First-principles data

With LDA, we obtain for CaCu5-type LaCo5 (space group P6/mmm) a magnetic moment per atom of 1.05 μB per atom. Experiment gives it a saturation moment per atom of 1.22 μB.
Calculations on dhcp Co (space group P63/mmc) with WC yield a magnetic moment per atom of 1.58 μB per atom. Measurements on Co (phase not stated) find a saturation moment per atom of 1.72 μB (saturation, low temperature).
Calculations on a freestanding sheet of Cl3Mn (space group P3212) (2 layers) with LDA (remark: not the ground state) yield a magnetic moment per atom of 1.00 μB per atom.
With AM05, we obtain for the (110) surface of VFe (space group Pm-3m) (8.0 Å film) a magnetic moment per atom of 0.04 μB per atom.
Calculations on CoFe (space group Cmme) with WC yield a magnetic moment per atom of 2.14 μB per atom. Measurements on CoFe (ordered CsCl type, Pm-3m) find a saturation moment per atom of 2.5 μB (298 K, atomically ordered, approximate value).
With LDA (VWN), we obtain for a (001)-oriented film of Au2Ti (about 13 Å thick, with Pd for the outermost Au) (remark: doubtful) a magnetic moment per atom of 0.00 μB per atom.
With PBEsol, we obtain for HfMnNb2P2 (space group Pmn21) a magnetic moment per atom of 0.31 μB per atom.
Calculations on FeRu3Zn2Ge2 (space group I4mm) with PBE yield a magnetic moment per atom of 0.30 μB per atom.
With PBE+D3(BJ), we obtain for AgP2VSe6 (space group C2) a magnetic moment per atom of 0.20 μB per atom. Measurements on it find a saturation moment per atom of 0.15 μB (isothermal magnetization).
With PBEsol, we obtain for the (0 1 0) face of CoFe3 (space group Cmmm) (4.0 Å film) a magnetic moment per atom of 2.52 μB per atom.
With PBEsol, we obtain for the (11-20) face of CoCuPt (space group P3m1) (6.6 Å film) a magnetic moment per atom of 0.75 μB per atom.
With PBE, we obtain for the (1 0 0) face of Ni3Pt2 (space group C2/m) (7.5 Å film) a magnetic moment per atom of 0.61 μB per atom.
With LDA, we obtain for the (1 1 0) face of FeNi2Pt (space group Pmmm) (8.4 Å film) a magnetic moment per atom of 1.11 μB per atom.
Calculations on CoCrSi2 (space group P21) with PBEsol yield a magnetic moment per atom of 0.12 μB per atom.
Calculations on LaCoNi4 (space group Cmmm) with PBEsol yield a magnetic moment per atom of 0.42 μB per atom.
Calculations on a (001)-oriented film of Co2CuNi2 (about 12 Å thick (on the ordered crystal's own axes), with Ir for the outermost Co) with PBE yield a magnetic moment per atom of 0.52 μB per atom.